Calculated properties

h-BN in P63/mmc, -2.4% uniaxial strain along [1-100], other dimensions held
functional: non-SCC DFTB+LJ (tight binding)
computed lowest direct band-gap energy E_dir: 3.486 eV
experiment: BN (hexagonal (h-BN), P63/mmc): smallest direct gap = 6.4 eV (film, 300 K, photocurrent spectroscopy)

AlGaO₃ in R3, biaxially strained by +0.75% in the (0001) plane
functional: HSE06@PBE
computed lowest direct band-gap energy E_dir: 5.189 eV
experiment: AlGaO3 (alloy, R-3c): band gap = 6.45 eV (film, XPS energy-loss onset)

CdSnO3 in C2/m, +2.4% uniaxial strain along [010]
functional: HSE06@PBE
computed lowest direct band-gap energy E_dir: 2.252 eV
experiment: unstrained CdSnO3 (Pnma): band gap = 3.0 eV (powder)

titanium(IV) oxide in I4₁/amd, keeping the HfO₂ lattice
functional: PBE0
computed lowest direct band-gap energy E_dir: 4.062 eV
experiment: unstrained TiO2 (anatase, I41/amd): smallest direct gap = 3.5 eV

Ru2Si3 in Pbcn, +5.4% shear strain between [001] and [100]
functional: PBE0@PBE
computed lowest direct band-gap energy E_dir: 1.697 eV
experiment: unstrained Ru2Si3 (orthorhombic, Pbcn): band gap = 0.7 eV (resistivity vs temperature)

HfZr2TiO8 in C2/m
functional: r2SCAN0
computed lowest direct band-gap energy E_dir: 5.214 eV

MgSnO₂ in P4mm
functional: PBE0+D3(BJ)
computed lowest direct band-gap energy E_dir: 3.538 eV

TiSi₅C₆ in P3m1
functional: GW (G0W0@PBE)
computed lowest direct band-gap energy E_dir: 2.142 eV

MgO in R-3m, +0.5% biaxial strain in the (0001) plane
functional: DFT (PBE)
computed lowest direct band-gap energy E_dir: 3.945 eV
experiment: unstrained MgO (rock-salt, Fm-3m): band gap = 8.0 eV (approximate value)

cubic boron monoarsenide, biaxially strained by -0.5% in the (001) plane
functional: HSE06@PBE
computed lowest direct band-gap energy E_dir: 4.034 eV
experiment: unstrained BAs (zinc blende, F-43m): smallest direct gap = 4.12 eV (300 K, spectroscopic ellipsometry)

TiHf₂S₃Se₃, atomically thin sheet
functional: LAK
computed lowest direct band-gap energy E_dir: 1.222 eV

ordered W₀.₂₅Mo₀.₇₅Se₂ in P6̄m2, biaxially strained by +0.5% in the (0001) plane
functional: GFN1-xTB (tight binding)
remark: doubtful: it relaxed to a cell whose proportions differ from the given one's by over 8%
computed lowest direct band-gap energy E_dir: 1.107 eV